Simulation summary

| Crystal | Space group | Case | Functional | Result | lab value |
|---|---|---|---|---|---|
| monoclinic tetrathiafulvalene (C6H4S4) | - | pressure: 1.5 GPa | HSE06+D3(BJ) | computed lowest direct band-gap energy E_dir 1.980 eV; reciprocal of the direction-averaged inverse hole effective mass 1.711 m_e | - |
| KAg2PCl6 | R3 | biaxially strained by +2% in the (0001) plane | hybrid DFT (HSE06) | computed lowest direct band-gap energy E_dir 3.922 eV; strain energy Es 0.491 meV/atom; ⟨σ∥⟩ (tension positive) 0.157 GPa | - |
| CsInCdCl6 | P312 | lattice parameters set to CsGaCdCl6 values | DFT-PBEsol | computed lowest direct band-gap energy E_dir 3.749 eV | - |
| Na2BeSnP2 | P3m1 | - | hybrid DFT (HSE06) | computed lowest direct band-gap energy E_dir 2.102 eV; reciprocal of the direction-averaged inverse hole effective mass 0.296 m_e | - |
| B8 MgTe | - | - | M06 | computed lowest direct band-gap energy E_dir 3.684 eV | MgTe (F-43m): band gap = 3.5 eV (quoted in the Experimental column of Table 1) |
| Zr2SnSSe5 | Cm | -0.8% biaxial strain in the (001) plane | HSE06+D3(BJ) | computed lowest direct band-gap energy E_dir 1.043 eV | - |
| LiMnO4 | Cmcm | - | BLYP | computed lowest direct band-gap energy E_dir 1.510 eV | - |
| 4H-SiC | - | - | DD-r²SCANH | computed lowest direct band-gap energy E_dir 4.689 eV | SiC (cubic, F-43m): smallest direct gap = 6.0 eV (300 K) |